[vdW-DF-C09] Nb2SSe3 (#156) (remark: doubtful: it includes the strain energy of another functional's geometry): formation energy = -1.01 eV/atom
[MACE-MPA-0+D3(BJ) (machine-learned potential)] HfSSe (#164), P-3m1 ordering, 38% unlike pairs: formation energy = -1.55 eV/atom
[LAK] Ge3S2Se (#139): formation energy = -0.04 eV/atom
[PBE+D3] CuSn4As3 (#187) (remark: doubtful: it includes the strain energy of another functional's geometry): formation energy = 0.15 eV/atom
[DFT (PBE)] Ge3TiO8 (P-43m) (remark: doubtful: it includes the strain energy of another functional's geometry): formation energy = -1.44 eV/atom
[SevenNet-0+D3(BJ) (machine-learned potential)] LaYAl2O6 (#155): formation energy = -3.44 eV/atom
[DFT (PBEsol)] Cs2AuF4 (#139): formation energy = -1.95 eV/atom
[DFT (PBE)] PtGa2 (#140): formation energy = -0.48 eV/atom
[SevenNet-l3i5 (machine-learned potential)] MgZnSnO4 (#74): formation energy = -1.83 eV/atom
[DFT (PBE)] zirconium titanate (ZrTiO4) (#123): formation energy = -3.02 eV/atom [experiment: ZrTiO4 (orthorhombic alpha-PbO2 type, disordered, Pbcn): formation enthalpy -2015 kJ/mol, or -3.481 eV/atom (powder, 298 K, oxide-melt solution calorimetry with tabulated oxide enthalpies)]
[PET-OMAD-S+D3(BJ) (machine-learned potential)] InAlSb2 (#26): formation energy = 0.00 eV/atom
[PET-OMat-S (machine-learned potential)] MoZrV2Si4 (#25): formation energy = -0.29 eV/atom